{"compound": "Nb1 P1 Se1", "space_group": "P4/nmm, tetragonal", "method": "DFT (PBEsol)", "volume per atom [A^3/atom]": 17.6, "experiment": "Nb1 P1 Se1 (Immm): volume 17.15 Å³/atom (diffraction)"}
{"compound": "A15 Mo3Pt", "space_group": "Pm-3n", "system": "-2% biaxial strain in the (001) plane", "method": "MS1", "volume per atom [A^3/atom]": 14.9, "experiment": "unstrained Mo3Pt (Pm-3n): volume 15.50 Å³/atom (diffraction)"}